formula, symmetry, system, method, remark, result, expt.
Ba2HfTaO6, Fm-3m, -, DFT-r2SCAN, -, volume 14.1 Å³ per atom, -
BaMgTe2, I-42d, -, HSEsol, -, magnetic moment 0.00 μB per atom, -
CsNpO4, P2_1/c, -, DFT-r2SCAN, -, magnetic moment 0.00 μB per atom, -
NaCuCl3, Pnma, element: Cu, PBEsol+U+V (U and V by linear response), -, largest moment of an atom by PBEsol+U+V 0.55 μB, -
KOsO2F2, C222_1, -, "PBE, unrelaxed", -, mean altermagnetic splitting in PBE 0.000 eV; largest altermagnetic splitting in PBE 0.00 eV; spin polarisation of a current along its best direction in PBE 0.0 %; largest site moment in PBE 0.00 μB, -
TlScZrS6, C2/m, -, r2SCAN+rVV10, -, Debye mean of the sound speeds 2.72 km/s; highest sound speed in any direction 5.29 km/s; lowest sound speed in any direction 1.99 km/s; acoustic impedance of a polycrystal 20.0 MRayl; least lattice thermal conductivity at 300 K by Cahill's model 0.63 W/(m K), -
SmAu2In, Fm-3m, -, DFT-PBE, -, formation energy -0.71 eV per atom, -
YB8, R-3m, -, DFT-r2SCAN, -, magnetic moment 0.00 μB per atom, -
Sr2NI, R-3m, -, DFT-r2SCAN, -, volume 27.0 Å³ per atom, "volume = 26.69 Å³/atom (150 K, diffraction)"
MgAl2Se4, R-3m, -, GW (G₀W₀@r2SCAN), -, calculated band gap 2.88 eV, -
DyPdCd, P-62m, -, DFT-PBE, -, volume 21.9 Å³ per atom, -
Zr2Pb15S3, P-6m2, -, DFT-r2SCAN, -, largest atomic moment 0.18 μB; magnetisation 0.00 T; size of the spin polarisation at Fermi level 0.0 %; lead of parallel spins over the best other order -11 meV per magnetic atom, -
BaCd2Sb2, I4/mmm, -, HSEsol, -, volume 29.9 Å³ per atom, -
VReB2, Amm2, -, DFT-PBE, -, volume 9.5 Å³ per atom, -
W10Si20N40Se3, C2, -, r2SCAN+rVV10, -, formation energy -1.11 eV per atom, -
SrNdCrO4, I4mm, -, r2SCAN+U, -, density 6.35 g/cm³; energy above competing phases -16 meV/atom, -
K2MgCrF6, P4/mmm, "double counting: following, kelvin: 600", "PBEsol+DMFT at 600 K, paramagnetic", -, paramagnet's largest lasting local moment along one axis by DMFT 3.9 μB; largest instantaneous local moment along one axis by DMFT 3.95 μB, -
Mn3CrO8, P1, -, r2SCAN+U, -, largest atomic moment 2.68 μB; magnetisation 0.00 T; lead of parallel spins over the best other order -14 meV per magnetic atom, -
NaLaTc2O6, R-3, -, r2SCAN+rVV10, -, calculated least direct gap 1.46 eV, -
RbRuO3, R-3, -, DFT-r2SCAN, -, calculated least direct gap 0.86 eV, -
Mg2(OH)3Cl, Pmn21, -, r2SCAN+rVV10, -, magnetic moment 0.00 μB per atom, -
NaLi2AlP2, I-42d, -, r2SCANh, -, calculated band gap 2.50 eV, -
CsNi2Te2, I4/mmm, -, DFT-r2SCAN, the magnetic order is undecided, largest atomic moment 0.71 μB; magnetisation 0.14 T; size of the spin polarisation at Fermi level 6 %; lead of parallel spins over the best other order 0.0 meV per magnetic atom, -
Cu3FeF6, P-31m, -, r2SCAN+U, -, density 4.63 g/cm³; energy above competing phases 161 meV/atom, -